Calculated properties

| Crystal | Space group | System | experimental value | Method | Remark | Highest Γ-point phonon frequency [1/cm] |
|---|---|---|---|---|---|---|
| ordered Si₀.₅Ge₀.₅ | Pmma | under biaxial strain of -3% in the (100) plane | Si0.5Ge0.5 (diamond-type random alloy, Fd-3m): highest zone-centre phonon 490 cm⁻¹ (film, 300 K, Raman scattering) | PET-OMAD-S (machine-learned potential) | without LO-TO splitting | 493 |
| half-Heusler ScNiSb | F-43m | - | - | AM05 | without LO-TO splitting | 259 |